Computed values

crystal, symmetry, measured, theory, result
SnAu2K2S4, "P-1, no. 2", volume = 26.85 Å³/atom (diffraction), optB88-vdW, cell volume per atom 27.1 Å3/atom
hexagonal trisodium antimonide, -, "a = 5.37, c = 9.52 Å (DO18)", LAK, a-axis lattice constant 5.341 Å; lattice parameter c 9.474 Å
trigonal caesium nitrate, -, "a = 10.95, c = 7.716 Å (II (trigonal), 298 K)", DFT (LDA), a-axis lattice constant 10.461 Å; lattice parameter c 7.413 Å
NaMnF3, Pnma, -, vdW-DF3-opt2, second-order elastic constant C33 92.2 GPa; second-order elastic constant C44 20.7 GPa; second-order elastic constant C66 26.3 GPa